Lattice constant c: theory against experiment

α-quartz-type BAsO4
- expt.: 10.33 Å (quartz type)
- expt.: 10.304 Å (diffraction)
- calculated, r2SCAN: 10.38 Å

LaCuOTe (P4/nmm)
- expt.: 9.342 Å (Rietveld refinement of powder diffraction)
- expt.: 9.326 Å (single crystal, 153 K, single-crystal X-ray diffraction)
- expt.: 9.344 Å
- calculated, HSE06: 9.43 Å
- calculated, PBE: 9.43 Å
- calculated, r2SCAN: 9.376 Å

Au2InGa2 (P63/mmc)
- expt.: 12.967 Å (powder X-ray diffraction)
- expt.: 12.986 Å (single crystal, 293 K, single-crystal X-ray diffraction)
- calculated, PBE: 13.16 Å
- calculated, r2SCAN: 13.08 Å

K2NiO2 (I4/mmm)
- expt.: 12.838 Å (diffraction)
- expt.: 12.853 Å
- calculated, PBEsol: 12.63 Å
- calculated, HSE06: 12.88 Å
- calculated, PBE: 12.8 Å